Calculated properties

BaRhWO$_{6}$ (No. 149) / WC / calculated E$_{g}$: 0.00 eV
SbB$_{4}$N$_{5}$ (No. 82) / HSE06 / electron effective mass m*: 0.56 m_0
CoNi$_{3}$Si$_{4}$ (No. 26), under biaxial strain of -3% in the (001) plane / rSCAN / electronic density of states near the Fermi level (within about 0.4 eV): 0.264 states/eV per atom
In$_{2}$O$_{3}$ (indium(III) oxide) (No. 36), under biaxial strain of +3% in the (001) plane / PET-MAD-S 1.6 (machine-learned potential) / volume: 19.8 Å³/atom; vs observed: unstrained In2O3 (R-3c): volume 12.61 Å³/atom (diffraction)
SnAt2 (R-3m), on the lattice of PbAt2 / HSE06 / calculated E$_{g}$^dir: 1.649 eV
HfZr$_{2}$Ru$_{4}$Ge$_{2}$Si$_{2}$ (No. 71) / PET-OMat-S (machine-learned potential) / volume: 16.2 Å³/atom
NbPd3Ge2 (P63/mmc) / r2SCAN / reflectance (589 nm): 48.37 % / index of refraction at 193 nm: 1.648 / extinction coefficient at 193 nm: 2.174
Pd$_{4}$NiAuSn$_{2}$ (No. 47) / HISS / calculated E$_{g}$: 0.00 eV